Comparing methods with experiment: lattice constant a

### Mg2Al2Se5 (P-3m1)
| source | value | notes |
|---|---|---|
| experiment | 3.88 Å | - |
| r²SCAN+D3(BJ) | 3.859 Å | calculated |
| HSE06+D3 | 3.86 Å | calculated |

### ZrIrSn (P-62c)
| source | value | notes |
|---|---|---|
| experiment | 7.321 Å | single crystal, single-crystal X-ray diffraction |
| LDA | 7.266 Å | calculated |
| r2SCAN | 7.344 Å | calculated |
| PBE0 | 7.328 Å | calculated |
| HSE06 | 7.326 Å | calculated |
| PBE | 7.391 Å | calculated |

### BaAg2S2 (P-3m1)
| source | value | notes |
|---|---|---|
| experiment | 4.386 Å | diffraction |
| HSE06 | 4.397 Å | calculated |
| r2SCAN | 4.381 Å | calculated |
| PBEsol | 4.311 Å | calculated |
| PBE | 4.417 Å | calculated |

### B6P (R-3m)
| source | value | notes |
|---|---|---|
| experiment | 5.99 Å | rhombohedral |
| experiment | 5.992 Å | rhombohedral, ceramic, hexagonal setting, powder X-ray diffraction |
| experiment | 5.984 Å | boron carbide type, 300 K, X-ray diffraction |
| experiment | 5.989 Å | powder X-ray diffraction |
| r2SCAN | 5.978 Å | calculated |
| PBE | 5.993 Å | calculated |
| PBE0 | 5.965 Å | calculated |
| r²SCANh | 5.971 Å | calculated |
| vdW-DF-cx | 5.994 Å | calculated |